Calculated properties

## VO in C2/m
r2SCAN+U results
mean atomic volume: 10.1 Å³ per atom
measured: VO (Fm-3m): volume 8.74 Å³/atom (diffraction)

## CrNaCs2F5 in P4/mmm, #123
r2SCAN results
mean atomic volume: 18.8 Å³ per atom